Calculated properties

CuInO2 (Cmc21), under an applied pressure of 2.5 GPa by MACE-MPA-0 (machine-learned potential) (remark: doubtful) -> volume 14 Å³ per atom; vs expt.: CuInO2 (R-3m) at ambient pressure: volume 13.60 Å³/atom (diffraction)